Ni4Ti3 (space group R-3), at 12 gigapascals; r2SCAN; volume: 12.1 Å³ per atom [experimental value: Ni4Ti3 (R-3) at ambient pressure: volume = 13.03 Å³/atom (293 K, diffraction)]
F6LiPtRb (space group P-31c); r2SCAN (remark: doubtful); mean electron effective mass: 6.88 electron masses
CrPt2 (space group Immm); PBEsol (remark: not the ground state; doubtful); transverse speed of sound in a polycrystal: 2.926 km/s; elastic Debye temperature: 405.3 K
IPtSr2 (space group P2_1/m); PET-OMat-S (machine-learned potential); formation energy: -1.16 eV per atom
Eu3SnTe5Zn (space group R3m), -1.5% isotropic strain within the (0001) plane; r2SCAN (remark: doubtful: the average over energy may be far from the value at the Fermi level itself, and can even change the other way); density of states within about 0.2 eV of the Fermi level: 0.883 states/eV per atom; spin polarisation near the Fermi level: 96.16 %
CaCs2S4Zn2 (space group C2/m), -1% axial strain in the [010] direction; r²SCAN+D3(BJ)-ATM; calculated smallest direct gap: 3.136 eV
SnSiO4 (space group R3m); mBJ; mean electron effective mass: 0.81 electron masses
As2CdRb2Sr (space group P-4m2); HSE06; lattice constant a: 4.971 Å; lattice constant c: 8.232 Å; density: 4.252 g/cm³; mean distance to the nearest neighbour: 3.192 Å
Ba9Te2SeC9 (space group P-62m); rSCAN; mean electron effective mass: 1.24 electron masses
Au2ScInS4 (space group P2221), on the lattice of Ag2ScInS4; HSE06; calculated smallest direct gap: 2.215 eV
GaAlPSb (space group Pmc21), on the lattice of GaAlAsSb; PET-OMat-S (machine-learned potential); bulk modulus: 43 GPa
CuNi2Sc3 (space group P-3m1), -0.8% isotropic strain within the (0001) plane; PBEsol; density of states within about 0.4 eV of the Fermi level: 0.709 states/eV per atom; energy relative to the unstrained cell: 1.105 meV/atom; mean in-plane stress, positive in tension: -1.531 GPa
AgNOZr (space group P4/mmm), at 5 gigapascals; r2SCAN; change in volume: -2.294 %
Al4BP5 (space group I-4m2); MACE-MPA-0 (machine-learned potential); bulk modulus: 98 GPa
PtPd4Cu3 (space group Pmmm); vdW-DF-cx; calculated band gap: 0.00 eV
Rh2CoGe (space group I4/mmm), on the lattice of Rh2CoSn; PBEsol; density of states within about 0.2 eV of the Fermi level: 1.143 states/eV per atom; mean Fermi velocity: 2.451 10⁵ m/s; spin polarisation near the Fermi level: -52.22 %; largest spin moment on one atom: 1.786 μB; magnetocrystalline anisotropy (positive for an easy axis): -0.168 meV/atom; magnetocrystalline anisotropy per volume (positive for an easy axis): -1.893 MJ/m³
CGaV2 (space group P6_3/mmc), +1% isotropic strain within the (0001) plane; rev-vdW-DF2; density of states within about 0.2 eV of the Fermi level: 0.583 states/eV per atom
Co2PbV (space group I4/mmm), at the lattice parameters of VCo2Ge; r2SCAN (remark: doubtful); bulk modulus: 377 GPa
SrPtNi4 (space group P-6m2); LDA; density of states within about 0.2 eV of the Fermi level: 1.376 states/eV per atom; spin polarisation near the Fermi level: -19.08 %; largest spin moment on one atom: 0.276 μB
Al2FeInRh4 (space group P4/mmm); r²SCAN+rVV10 (remark: not the ground state); density of states within about 0.2 eV of the Fermi level: 0.471 states/eV per atom; spin polarisation near the Fermi level: -36.47 %; largest spin moment on one atom: 3.477 μB
bcc SF6 (space group Im-3m), at 6 GPa; MGGAC; calculated smallest direct gap: 8.271 eV
NaAgTa2N4 (space group P1); HSE06; formation energy: -0.73 eV per atom
C6F8O4 (space group P-1); HSE06+D3(BJ); calculated band gap: 4.42 eV
V (space group Im-3m); HISS; calculated band gap: 0.00 eV [experimental value: band gap = 0 eV (a metal, no gap)]
CSi4Sn3 (space group R3m); r2SCAN; density of states within about 0.2 eV of the Fermi level: 0.132 states/eV per atom
C2TaZr (space group P-3m1); PBEsol+SOC; density of states within about 0.4 eV of the Fermi level: 0.265 states/eV per atom
Ag3As2Na3 (space group R-3m), at the lattice parameters of Na3Ag3Sb2; r2SCAN; onset of strong absorption (10 per μm): 1.592 eV; reflectance at 589 nm: 40.34 %; refractive index at 589 nm: 3.751; extinction coefficient at 589 nm: 1.606; refractive index at 193 nm: 0.958; extinction coefficient at 193 nm: 1.505
AlO8TlW2 (space group P-3m1); EV93 (remark: doubtful); mean electron effective mass: 3.20 electron masses
MnPd10 (space group C2/m); MS-B86bl; density of states within about 0.4 eV of the Fermi level: 1.227 states/eV per atom; spin polarisation near the Fermi level: -2.63 %; largest spin moment on one atom: 4.051 μB
K2CdSiTe4 (space group Fmm2), +0.75% biaxial strain in the (010) plane; r2SCAN (remark: doubtful); mean electron effective mass: 0.60 electron masses
Fe3V (space group I4/mmm); r2SCAN (remark: doubtful); density of states within about 0.2 eV of the Fermi level: 0.447 states/eV per atom; mean Fermi velocity: 4.408 10⁵ m/s; spin polarisation near the Fermi level: -40.44 %; largest spin moment on one atom: 2.661 μB
MgPb2 (space group Pnma); LDA; density of states within about 0.4 eV of the Fermi level: 0.468 states/eV per atom